DFT results

TiMoS3 in P21/m was studied in DFT-PBEsol, where its a-axis length equals 6.018 Å, its unit-cell edge length b equals 3.219 Å, its c equals 8.648 Å, its crystal density equals 4.932 g cm⁻³, its average nearest-neighbor distance equals 2.382 Å and its ∠(a, c) of the conventional cell equals 105.3 degrees.
ordered Mg0.25Zn0.75O in I-42m was studied in TPSS, where its atomic volume equals 12.1 Å³ per atom.
Within r2SCAN+D4, a sheet of In2SeS (+2.4% biaxial strain in its plane) (remark: doubtful) is found to have an ionization energy of 6.39 eV.
In the lab, SrC2 (I4/mmm) shows a highest zone-centre phonon of 1850 cm⁻¹ (powder). Within DFT-PBEsol, CaC2-type SrC2 (remark: without LO-TO splitting) is found to have a maximum zone-center phonon frequency (no LO-TO splitting) of 1861 cm^-1.